Computed values

PtNiGeSi (space group Pmn21), -1.6% uniaxial strain along [001] | CHGNet 0.3.0 (machine-learned potential) | cell volume per atom 14.5 Å³/atom
ZnGeCSe (space group I2₁2₁2₁), at 5 GPa | PET-OMat-S+D3(BJ) (machine-learned potential) | cell volume per atom 16.0 Å³/atom
HgCs₂Se₂ (space group Pbam) | PET-MAD-S 1.6+D3(BJ) (machine-learned potential) | cell volume per atom 40.2 Å³/atom; vs measured: volume = 39.83 Å³/atom (100 K, diffraction)
CoFe (space group P-6m2) | BLYP | cell volume per atom 10.7 Å³/atom; vs measured: CoFe (Pm-3m): volume = 11.66 Å³/atom (diffraction)
Zn₃CSe (space group Pmmm) | MACE-MPA-0 (machine-learned potential) | cell volume per atom 17.2 Å³/atom
tetragonal ZrO₂, +0.5% uniaxial strain along [110] | rigid-ion Morse (force field) (remark: doubtful) | cell volume per atom 11.0 Å³/atom; vs measured: unstrained ZrO2 (P42/nmc): volume = 11.16 Å³/atom (diffraction)
TiSi₂C₃ (space group P3m1), at 10 GPa | PET-MAD-S 1.6 (machine-learned potential) | cell volume per atom 10.4 Å³/atom
Al₃WN₄ (space group P6̄m2) | PBE | cell volume per atom 9.2 Å³/atom
WMoO5 (space group Amm2), +2.4% biaxial strain in the (001) plane | r2SCAN | cell volume per atom 13.6 Å³/atom
HfSrO₃ (space group Amm2) | PBEsol | cell volume per atom 13.8 Å³/atom
Ga₃PAs₂ (space group Cm), Cm order with 50% unlike pairs | PBEsol | cell volume per atom 21.8 Å³/atom
Zn₃SSeTe (space group P3m1) | PBE+D3(BJ) | cell volume per atom 23.2 Å³/atom